DFT results

Task: estimate the HSE06 result for monoclinic Ba2SnPbO6 (C2/m) (+1% uniaxial strain along [100]).
Answer: calculated band gap E_g 1.34 eV

Q: What does mTASK give for triclinic Ag2Zn2In2Se5S (P1)?
A: The calculated band gap E_g is 1.20 eV.

Q: What does PBEsol+DMFT give for monoclinic TiNb2CN2 (Cm)?
A: The calculated band gap E_g is 0.00 eV.

Q: What does HISS give for orthorhombic scandium arsenate (Pbcn)?
A: The calculated band gap E_g is 6.86 eV.

Q: What does HSE06 give for BaGeO (R-3m) (on the lattice of BaGeF)?
A: The calculated band gap E_g is 0.00 eV.

Task: estimate the r²SCAN+D3(BJ) result for monoclinic W2TiC2Si (Cm).
Answer: calculated band gap E_g 0.00 eV

Q: What does sX-LDA give for Cu2ZnGeTe3S (Cm) (+3.6% uniaxial strain along [010], other dimensions held)?
A: The calculated band gap E_g is 0.32 eV.

Task: estimate the HSE06 result for AgGaSn (Fmmm).
Answer: calculated band gap E_g 0.00 eV

Task: estimate the LDA result for Pb3Si5Ge8 (R3m) (on the lattice of Sn3Si5Ge8).
Answer: calculated band gap E_g 0.00 eV

Q: What does WC give for monoclinic Ge2Te5 (C2/m) (on the lattice of Sn2Te5)?
A: The calculated band gap E_g is 0.61 eV.

Task: estimate the HSE12s result for monoclinic Mg3ZnSi4O12 (C2).
Answer: calculated band gap E_g 6.38 eV

Q: What does HSE06 give for tetragonal MgHgS2 (P-4m2) (-3% uniaxial strain along [100])?
A: The calculated band gap E_g is 1.91 eV.

Q: What does HSE12s give for Ba2Sr2ZnCd (Amm2)?
A: The calculated band gap E_g is 0.00 eV.

Q: What does HSEsol give for In4NP3 (R3m) (+2% biaxial strain in the (0001) plane)?
A: The calculated band gap E_g is 0.00 eV.

Q: What does rev-vdW-DF2 give for tetragonal Ca2AgSn (P4/mmm)?
A: The calculated band gap E_g is 0.00 eV.

Q: What does HSE06 give for chalcopyrite MgSiP2 (I-42d) (-2.25% uniaxial strain along [001])?
A: The calculated band gap E_g is 1.87 eV.
Experimentally, unstrained MgSiP2 (chalcopyrite, I-42d) has a band gap of 2.34 eV (UV-vis-NIR transmittance).

Q: What does PBEsol give for monoclinic Cd2Si2PSb3 (C2)?
A: The calculated band gap E_g is 0.41 eV.

Q: What does HSE06 give for rhombohedral Na3Sc2AlSb3H3 (R3)?
A: The calculated band gap E_g is 1.14 eV.

Q: What does GAM give for MoPtNi2 (I-4m2)?
A: The calculated band gap E_g is 0.00 eV.

Q: What does HSE06 give for Mg2HfO4 (Imma)?
A: The calculated band gap E_g is 5.99 eV.

Q: What does HSE06 give for tetragonal WNi6In (P4/mmm)?
A: The calculated band gap E_g is 0.00 eV.

Q: What does HSE06 give for tetragonal Hf2SiGeO8 (I-4m2)?
A: The calculated band gap E_g is 6.89 eV.

Q: What does r2SCAN give for rhombohedral Hg5Se2Te3 (R3m) (+1.5% uniaxial strain along [1-100], other dimensions held)?
A: The calculated band gap E_g is 0.00 eV.

Q: What does LDA give for NbCuCo4 (F-43m)?
A: The calculated band gap E_g is 0.00 eV.